How well do first-principles methods describe C8H6EuNO8 (P-1)?

### Volume
| source | value | notes |
|---|---|---|
| lab | 11.24 Å³/atom | 93 K, diffraction |
| r2SCAN+rVV10 | 10.64 Å³/atom | calculated |